Calculated properties

| formula | space group | case | expt. | functional | result |
|---|---|---|---|---|---|
| Ni3Si4 | R-3m | - | - | r²SCAN | London penetration depth without defects in r2SCAN, with any correction for spin-orbit coupling 36 nm; coherence length without defects in r2SCAN, with any correction for spin-orbit coupling 1091 nm; product of λ and the phonons' mean square energy in r2SCAN, with any correction for spin-orbit coupling 283 meV²; logarithmic mean energy of the phonons that couple in r2SCAN, with any correction for spin-orbit coupling 19.1 meV |
| Sc2RuCu | P4/mmm | - | - | r²SCAN, from the Fermi surface | mean plasma frequency 5.16 eV |
| Ti4SiN2 | Cmcm | - | - | anisotropic Eliashberg theory in r²SCAN | superconducting temperature by anisotropic Eliashberg theory in r2SCAN, with any correction for spin-orbit coupling 0.7 K |
| AgZn2BO4 | I-42m | - | - | a model fitted to full electron-phonon transport (PBEsol, on bands fitted to HSE06's) | best power factor with electrons, as a mean over directions, by a model fitted to full matrix elements 3.5 μW/(cm K²) |
| MgZn2Te3 | Cc | - | - | r²SCAN+rVV10 | lattice thermal conductivity in its best direction at 300 K by the Boltzmann equation in r2SCAN 12.36 W/(m K) |
| PbPtTe | P213 | - | - | r²SCAN+rVV10 | bulk modulus 97 GPa |
| Y3In2Ga3O12 garnet | - | - | - | r²SCAN | computed Kane energy of the transition across the least direct gap 0.00 eV |
| HfTi2AlN | Cmcm | - | - | r²SCAN | computed band gap 0.0 eV |
| Lu3Pt2Ga9 | Imm2 | - | - | phonons alone in r²SCAN, at 300 K | mean free path of electrons at 300 K in r2SCAN 4.5 nm |
| Mg3TeSe2 | Cmc21 | - | - | HSE | computed band gap 3.4 eV |
| AlSe | P63/mmc | - | - | r²SCAN | electronic permittivity by r2SCAN 5.90 |
| Y2MgPd3 | P-3m1 | - | - | r²SCAN | density 7.28 g/cm³; energy above competing phases 32 meV/atom; cohesive energy 4.53 eV/atom; states at Fermi level 0.48 per eV per atom |
| Sc6Fe2Al | Immm | - | - | r²SCAN | ratio of the second-greatest to the greatest of the three principal plasma energies 0.87; share of sunlight that a flat surface absorbs 44 %; transmittance of daylight through a film 200 nm thick 0.00 %; plasmonic quality −ε1/ε2 at 555 nm 0.13; reflectance at 555 nm 54 %; contrast of the reflectance between polarisations at 555 nm 7 points |
| Ba2ZnS3 | Cmc21 | no spin | Ba2ZnS3 (Pnma): band gap = 3.18 eV (powder, optical absorption spectrum) | r²SCAN | computed band gap 2.4 eV |
| Rb2HgSnSe4(211) slab | I-42m | - | - | r²SCAN | surface energy 0.3 J/m2 |
| Ba3In4O9 | R32 | - | - | the Bethe-Salpeter equation (on r²SCAN's bands) | binding energy of the lowest singlet exciton by the Bethe-Salpeter equation 0.203 eV; separation of the lowest singlet from the first that isn't dark 203 meV |
| Sc4ZnIn3 | Im-3m | - | - | r²SCAN | phonon-limited resistivity at 300 K along the best direction in r2SCAN 23.43 μΩ cm; ratio of the highest to the lowest resistivity by direction in r2SCAN 1.00; phonon-limited resistivity at 77 K by Ziman's formula in r2SCAN 3.98 μΩ cm; rise of the phonon-limited resistivity with temperature at 300 K in r2SCAN 0.359 % per K; Drude lifetime of the electrons at 300 K 22.48 fs; plasma energy in r2SCAN 3.05 eV |
| mcbirneyite (Cu3V2O8) | - | - | - | harmonic phonons in HSE06 (with PBEsol+U's Born charges) | mean phonon frequency by HSE06 392 cm⁻¹; zero-point energy by HSE06 72.9 meV per atom; lowest phonon among the waves that double the cell (negative if imaginary) by HSE06 29 cm⁻¹; top of the phonon spectrum by HSE06 1012 cm⁻¹; mean force constant of O by HSE06 263 N/m; mean frequency of O's phonons by HSE06 457 cm⁻¹ |
| PdV2O6(021) slab | C2/c | - | - | r²SCAN+U | surface energy 0.4 J/m2 |
| Sc6Ni16Si7 G-phase | - | - | - | r²SCAN | mean ε2 of the transitions between bands from 800 to 2500 nm 37.5; mean absorption of a small sphere in water from 700 to 1350 nm 6.1 μm² per μm³; mean absorption of a small sphere in water from 400 to 700 nm 18.3 μm² per μm³ |
| Na2ZnPtO4 | P2/m | - | - | G0W0@r²SCAN | complexity factor of the electrons by G0W0 1; electron mass by G0W0, in the lightest direction 0.48 mₑ; electron mass by G0W0, in the heaviest direction 0.75 mₑ; assured complexity factor of the electrons by G0W0 1; assured density-of-states mass of the electrons by G0W0 0.59 mₑ |
| Tl5Bi | C2/m | - | - | r²SCAN+rVV10, with independent particles | film's extinction coefficient k at 248 nm 2.33; film's refractive index n at 248 nm 0.86 |
| YAlSe3 | Cmcm | - | - | TASK | computed excess of the least direct gap over the band gap in TASK 0.14 eV |
| Y2ZrO5 | P21/c | temperature: 300 | - | r²SCAN | lattice thermal conductivity along c at 300 K by the Boltzmann equation in r2SCAN 1.56 W/(m K) |
| Mg2V3O8 | P63mc | - | - | r²SCAN+U | computed Kane energy of the transition across the least direct gap 0.02 eV; computed height of the onset of absorption above the band gap 0.02 eV; birefringence at 589 nm 0.109; refractive index at 589 nm 2.31 |
| Fe2IrGa | F-43m | - | - | r²SCAN+DMFT at 600 K with a fixed double counting | resistivity's change with a tenth of the assumed scattering rate 1 %; paramagnet's power factor at 600 K by DMFT 0.9 μW/(cm K²); paramagnet's electronic thermal conductivity at 600 K by DMFT 9.6 W/(m K) |
| RbGe3As3(001) slab | Pnma | - | - | r²SCAN+rVV10 | surface energy 0.4 J/m2 |
| FeCo7 | Im-3m | - | - | r²SCAN | volume 11 Å³/atom |
| Cs3Nd(PO4)2 | P21/m | - | - | r²SCAN | volume 17 Å³/atom |
| Sc2MgSi2 | P4/mbm | - | - | isotropic Eliashberg theory in r²SCAN | superconducting temperature by isotropic Eliashberg theory in r2SCAN, with any correction for spin-orbit coupling 0.0 K |
| ZnIn2Se4 | I-4 | - | - | HSE06 with spin-orbit coupling where it matters, at 300 K | density-of-states mass of the electrons in HSE06 0.15 mₑ |
| Zn4TeSe2S | I-42m | - | - | PBEsol, with HSE06's band energies | acoustic phonons' share of the electrons' resistance, to the nearest 5% 0.00 %; momentum relaxation time of electrons 63 fs; electron mobility from full matrix elements, along the best axis 740 cm²/(V s); size of the Seebeck coefficient with 10¹⁸ electrons per cm³, by that model 210 μV/K; electrons' density-of-states mass on HSE06's bands 0.14 mₑ; electron mobility in the basal plane, where the crystal is tetragonal, trigonal or hexagonal 740 cm²/(V s) |